When Ni2CuAl3 (P-3m1) (lattice fixed to that of Pd2CuAl3) is calculated with r2SCAN, the density of states within about 0.2 eV of the Fermi energy is 0.282 states/eV per atom.
When LaYPtGe (Amm2) is calculated with PET-MAD-S 1.6 (machine-learned potential), the formation enthalpy is -1.14 eV/atom.
We ran PBEsol on CaInGe (P3m1) and found that its elastic-constant Debye temperature TD is 260.3 K.
When VPd2 (Immm) is calculated with PET-MAD-S 1.6 (machine-learned potential), the frequency of the lowest Γ-point optical mode (negative values denote imaginary frequencies) is 134.1 cm-1.
We ran r2SCAN on CuHg2AlSeS3 (Cm) and found that its maximum zone-centre phonon frequency ω_max of the modelled cell is 408.1 cm-1 and its energy relative to the composition-weighted average of CuHg2AlS4 and CuHg2AlSe4 in their I-42m forms is 2.899 meV per atom.
We ran HSE06 on LaSc2NSe2 (P-3m1) and found that its calculated band-gap energy is 0.00 eV.
We ran PBEsol on Co3CuAl2 (P4mm) (-3% biaxial strain in the (001) plane) (remark: without LO-TO splitting) and found that its maximum zone-center phonon frequency (no LO-TO splitting) is 350 cm-1.
We ran PBEsol+U on ZnGa2ZrN4 (I-4) and found that its calculated band-gap energy is 2.45 eV.
We ran HSE06 on TaNb2Mn3 (P4/mmm) and found that its volume is 14.1 A^3/atom.
We ran HSE06 on Al5P4Sb (I-4m2) and found that its calculated band-gap energy is 1.31 eV.
When CsLi2LaI6 (R3) is calculated with r2SCAN (remark: doubtful), the hole eff. mass (directional harmonic avg.) is 1.603 mₑ.
We ran LDA on MnGe2SeTe2 (P3m1) (remark: not the ground state) and found that its maximum local spin moment is 4.231 μB, its polycrystalline shear modulus in the Voigt-Reuss-Hill approximation is 32.23 GPa, its modulus of elasticity (Hill average) is 82.06 GPa, its C11 is 106.4 GPa, its C12 is 38.29 GPa and its C13 is 40.95 GPa.
We ran HSE06+D3(BJ) on ScVO2Cl2 (Pmm2) and found that its net magnetic moment μ is 0.33 μB/atom.
We ran r2SCAN on TiW2Mo2C5 (P3m1) and found that its density is 10.63 g/cm³, its mean distance to the closest neighbouring atom is 2.179 Å, its lattice parameter a is 2.926 Å, its lattice constant c is 14.06 Å and its mean Ti-site bond distance (CN = 6) is 2.228 Å.
When P2Te (P2_1/m) is calculated with r²SCAN+rVV10, the calculated band-gap energy is 0.00 eV.
When Sc2MgSe4 spinel is calculated with DSH, the calculated band-gap energy is 2.56 eV. As measured, it has an optical gap of 2.3 eV (a weak edge, below a stronger one near 2.8 eV, at 295 K, from a Tauc plot of absorption, on a powder).
When LuAs2O4Cl (P4/mmm) is calculated with r²SCAN+D3(BJ)-ATM, the formation enthalpy is -1.93 eV/atom.
We ran PBEsol on Zr2TiRh (P4/mmm) and found that its elastic-constant Debye temperature TD is 310.8 K.
We ran HSE06 on BaSr3Ni4Si4 (I4mm) (+0.75% biaxial strain in the (100) plane) and found that its volume is 24.8 A^3/atom.
When BiSb3SeTe5 (Pm) (on the lattice of InSb3SeTe5) is calculated with HSE06+D3(BJ), the calculated direct gap Eg,dir is 0.149 eV.
We ran PBEsol on Ni6HfAl (P-6m2) and found that its volume is 11.8 A^3/atom.
We ran PBEsol on Lu2C3N6 (C2/m) and found that its polycrystalline shear modulus in the Voigt-Reuss-Hill approximation is 51.20 GPa, its modulus of elasticity (Hill average) is 134.0 GPa, its isotropic Poisson ratio (VRH) is 0.309, its polycrystalline longitudinal sound velocity is 5.563 km/s and its isotropic aggregate VS is 2.925 km/s.
We ran MS-PBEl on fluorite-type SnO2 and found that its formation enthalpy is -1.35 eV/atom. In the lab, SnO2 (P42/mnm) shows a formation enthalpy of -2.0066 eV/atom (298 K, combustion calorimetry).
When Sc2RuCo (Fm-3m) is calculated with PBEsol, the C44 is 56.82 GPa, the isotropic Poisson ratio (VRH) is 0.302, the polycrystalline longitudinal sound velocity is 5.848 km/s, the isotropic aggregate VS is 3.114 km/s and the elastic-constant Debye temperature TD is 417.8 K.
We ran r2SCAN on A15 Nb3Au (biaxial ε∥ = +3%, (111) plane) and found that its frequency of the lowest Γ-point optical mode (negative values denote imaginary frequencies) is 74.10 cm-1.
We ran PBEsol on Mg2CdZnTe4 (Cm) and found that its B0 is 40 GPa.
When HfTiC2 (Pmmn) (lattice fixed to that of HfZrC2) is calculated with r2SCAN, the electron-phonon coupling constant λ is 0.398 and the electron mean free path at 300 K is 8.466 nm.
We ran HSE06 on FeN (I4/mmm) and found that its density of states within about 0.4 eV of the Fermi energy is 0.211 states/eV per atom, its maximum zone-centre phonon frequency ω_max of the modelled cell is 514.0 cm-1 and its maximum local spin moment is 4.018 μB.
We ran r2SCAN on LaYPtCu (Amm2) and found that its density is 8.582 g/cm³, its mean distance to the closest neighbouring atom is 2.880 Å, its lattice parameter a is 4.513 Å, its b is 3.900 Å, its lattice constant c is 10.70 Å and its mean Cu-site bond distance (CN = 9) is 2.986 Å.
We ran PBEsol+DMFT on C15 TaV2 (Fd-3m) and found that its largest long-lived d-shell local moment in the paramagnetic state is 0.234 μB, its largest unscreened (instantaneous) d-shell local moment is 1.871 μB and its quasi-particle mass in units of the bare band mass is 1.166.
When LiInTe2 (P-3m1) (+1.5% uniaxial strain along [11-20], other dimensions held) is calculated with HSE06, the mean distance to the closest neighbouring atom is 2.985 Å, the min. Li–1NN distance is 3.016 Å and the longest Li bond length in the first coordination shell is 3.041 Å.
We ran PBEsol on K6Au2IBr3 (C2) and found that its frequency of the lowest Γ-point optical mode (negative values denote imaginary frequencies) is 31.44 cm-1.